First-principles data

r2SCAN meta-GGA predicts that EuAg2SiS4 (space group I222) has a volume of 21.6 Å³ per atom. r2SCAN meta-GGA gives Ca2SnO4 (space group Pccn, orthorhombic) a volume of 13.6 Å³ per atom. When Ca2SnO4 (Pbam) is measured, the volume is 13.02 Å³/atom (diffraction). r²SCAN+U predicts that Mg3V2Si4O14 (space group C2/c, monoclinic) has a volume of 11.2 Å³ per atom. r²SCAN+rVV10 predicts that La3RuBi (space group Pnma, orthorhombic) has a volume of 30.9 Å³ per atom. r2SCAN meta-GGA predicts that MnCo4Ga3 (space group Pmmm, orthorhombic) has a volume of 11.7 Å³ per atom. r2SCAN meta-GGA predicts that SrRhPtGe2 (space group I-4m2, tetragonal) has a volume of 19.3 Å³ per atom. r2SCAN meta-GGA predicts that BaSr4InAl5 (space group P-6m2, hexagonal) has a volume of 30.2 Å³ per atom. r²SCAN+rVV10 gives Ag3SiSe4 (space group I-42m) a volume of 24.6 Å³ per atom.